* monoclinic Zr3CN2 in C2/m, ordered C2/m structure with 50% unlike-atom pairs: DFT-LDA (remark: doubtful: it includes the strain energy of another functional's geometry) heat of formation -1.79 eV/atom
* 8H-silicon carbide in P63mc, -0.5% uniaxial strain parallel to [1-100]: HSE06@PBE calculated VBM–CBM gap 2.62 eV [observed: unstrained SiC (8H, P63mc): band gap = 2.86 eV (indirect, exciton gap)]
* rhombohedral CoPd in R-3m, +2% strain along [0001], no Poisson relaxation: PET-OMat-S (machine-learned potential) E(ε) − E(0) 4.921 meV atom⁻¹, uniaxial tensile stress (negative in compression) 5.772 GPa
* triclinic Na2Co5Ge4O14 in P-1: r²SCAN max. atomic spin moment ms 2.700 Bohr magnetons
* MgPb2Zn5Te8 in P3m1: GGA-PBE mass per unit volume 5.486 g cm⁻³, average nearest-neighbor distance ⟨dNN⟩ 2.746 Å, lattice constant a 4.429 Å, c-axis length 31.84 Å, average distance from the Pb site to its 4 nearest neighbors 3.147 Å
* rhombohedral TiNbRu4Al2 in R-3m, (0001) plane strained biaxially by -0.5%: GGA-PBE DOS near EF (about ±0.2 eV) 0.560 states/eV per atom, E(ε) − E(0) 0.832 meV atom⁻¹, mean in-plane stress (negative in compression) -1.920 GPa
* tetragonal MgLa6Al in P4/mmm: PET-OMAD-S (machine-learned potential) wavenumber of the lowest-lying optical phonon at the Brillouin zone centre (negative if imaginary) 16.29 cm-1
* cryolite-type Na3LuF6: PET-MAD-S 1.6 (machine-learned potential) wavenumber of the lowest-lying optical phonon at the Brillouin zone centre (negative if imaginary) -55.55 cm-1
* monoclinic Ge4SSe3 in Pm, +1% uniaxial strain parallel to [100]: r2SCAN+rVV10 cell volume per atom 23.2 Å³ per atom
* rutile titanium dioxide, +4.5% strain along [110], no Poisson relaxation: GGA-PBEsol average nearest-neighbor distance ⟨dNN⟩ 1.953 Å, minimum first-shell coordination distance d_min of Ti 1.936 Å, largest Ti–ligand distance in the first coordination shell 2.083 Å
* PbZrO3 in P4mm: r²SCAN (remark: doubtful) mass per unit volume 7.862 g cm⁻³, c-axis length 4.281 Å [observed: PbZrO3 (Pbam): density = 8.3 g/cm³]
* orthorhombic Ga4As3Bi in Pmm2, (001) plane strained biaxially by -1.5%: GGA-PBEsol DOS near EF (about ±0.2 eV) 0.026 states/eV per atom, E(ε) − E(0) 3.669 meV atom⁻¹, mean in-plane stress (negative in compression) -1.523 GPa
* monoclinic CuGaAsCl in Cc, +1.5% uniaxial strain parallel to [010]: r²SCAN calculated VBM–CBM gap 0.47 eV
* trigonal Ga2NP in P3m1, -0.75% uniaxial strain parallel to [11-20]: PET-OMat-S (machine-learned potential) cell volume per atom 16.0 Å³ per atom
* orthorhombic MnFe2Pt4Ni5 in Pmmm, -1% uniaxial strain parallel to [100]: GGA-PBEsol largest Mn–ligand distance in the first coordination shell 2.612 Å, mean ε_trans 0.369 %
* cubic AgCu2In in F-43m: GGA-PBE DOS near EF (about ±0.2 eV) 0.277 states/eV per atom, Fermi-surface average of vF 12.62 10⁵ m/s
* trigonal GeSiCSn in P3m1: vdW-DF2 DOS near EF (about ±0.2 eV) 0.198 states/eV per atom
* hexagonal ScIn2GaO6 in P-6m2: GGA-PBE cell volume per atom 12.6 Å³ per atom
* monoclinic Ag2NiSn in Pm: DFT-LDA DOS near EF (about ±0.2 eV) 0.437 states/eV per atom
* δ-TiCu in P4/mmm, +2.4% uniaxial strain along [100]: GGA-PBEsol c-axis length 3.800 Å, mass per unit volume 6.761 g cm⁻³, average nearest-neighbor distance ⟨dNN⟩ 2.617 Å, minimum first-shell coordination distance d_min of Ti 2.617 Å, largest Ti–ligand distance in the first coordination shell 2.752 Å, mean ε_trans -1.156 % [observed: unstrained TiCu (amorphous): density = 6.25 g/cm³; unstrained TiCu (P4/mmm): a = 3.14, c = 2.856 Å (diffraction)]
* KTaO3 in Pm-3m: GGA-PBEsol cell volume per atom 12.7 Å³ per atom [observed: volume = 12.69 Å³/atom (298 K, diffraction)]
* rhombohedral octalithium plumbate in R-3, +0.8% uniaxial strain parallel to [0001]: GGA-PBEsol electron effective mass m* 0.65 mₑ
* monoclinic cobalt aluminide in Cm, (010) plane strained biaxially by +2%: GGA-PBEsol cell volume per atom 12.1 Å³ per atom
* Cu2SSe in P3m1: GGA-PBEsol lattice constant a 3.835 Å, c-axis length 16.82 Å, mass per unit volume 5.538 g cm⁻³, average nearest-neighbor distance ⟨dNN⟩ 2.271 Å, minimum first-shell coordination distance d_min of Se 2.260 Å, largest Se–ligand distance in the first coordination shell 2.391 Å